Simulation summary

## beta-Li3N (P63/mmc), -3% uniaxial strain along [1-100]
HSE06@PBE results
calculated direct band gap: 3.350 eV

## Mo (Im-3m), at 2.5 GPa
MEAM (force field) results
volume: 15.4 A^3/atom
lab value: Mo (Im-3m) at ambient pressure: volume 15.59 Å³/atom (diffraction)

## c-BP
GW (G₀W₀@PBEsol) results
calculated direct band gap: 4.323 eV
lab value: BP (F-43m): smallest direct gap 4.25 eV (film, photo- and electroreflectance)

## fluorite-type TiH2, ε_biax = -3% in the (001) plane
MACE-MPA-0 (machine-learned potential) results
ΔE vs. the undeformed cell: 8.214 meV/atom
average in-plane stress (tensile positive): -6.356 GPa

## tetragonal ZnLiPS4 (I-4, tetragonal)
GGA-PBEsol results
remark: without LO-TO splitting
maximum zone-center phonon frequency (no LO-TO splitting): 543 cm^-1

## cubic Mg3PbS4 (magnesium lead sulfide) (Pm-3m, cubic)
GGA-PBEsol results
density of electronic states g(E) within roughly 0.4 eV on either side of the Fermi level: 0.038 states/eV per atom
G_H: 42.96 GPa
aggregate Young's modulus Y (VRH): 106.9 GPa
largest normal-mode wavenumber at the simulation cell's Brillouin-zone center: 257.8 cm^-1
mixing energy relative to PbS and MgS in the Fm-3m structure: 149.7 meV/atom
isotropic Poisson ratio (VRH): 0.244

## rhombohedral HfTiSi (hafnium titanium silicide) (R3m, rhombohedral)
GGA-PBEsol results
density of electronic states g(E) within roughly 0.2 eV on either side of the Fermi level: 0.433 states/eV per atom
mean carrier speed at the Fermi energy: 2.495 10⁵ m/s

## cubic Ru4AlSi3 (ruthenium aluminum silicide) (Im-3m, cubic)
optB88-vdW results
density of electronic states g(E) within roughly 0.4 eV on either side of the Fermi level: 0.243 states/eV per atom

## hexagonal Na3Sb
r²SCAN results
lattice constant a: 5.327 Å
lattice parameter c: 9.488 Å
density ρ: 2.717 g cm⁻³
mean distance to the closest neighbouring atom: 3.116 Å
lab value: a = 5.366, c = 9.515 Å (hexagonal), density 2.67 g/cm³ (hexagonal, calculated from crystal structure)

## wurtzite BeTe (P63mc)
PET-OMAD-S (machine-learned potential) results
G_H: 40.43 GPa
aggregate Young's modulus Y (VRH): 98.77 GPa
C11: 117.5 GPa
C12: 36.41 GPa
C13: 21.99 GPa
C33: 136.3 GPa

## kotulskite (PdTe), at 1 gigapascals
rev-vdW-DF2 results
density of electronic states g(E) within roughly 0.2 eV on either side of the Fermi level: 0.499 states/eV per atom
mean carrier speed at the Fermi energy: 5.782 10⁵ m/s

## tetragonal La2Bi intermetallic (I4/mmm, tetragonal)
PET-OMAD-S (machine-learned potential) results
C44: 0.85 GPa
isotropic Poisson ratio (VRH): 0.398
polycrystalline longitudinal sound velocity: 2.693 km s⁻¹
transverse sound velocity v_t of the polycrystalline aggregate: 1.106 km s⁻¹
θ_D from the mean sound velocity: 116.2 K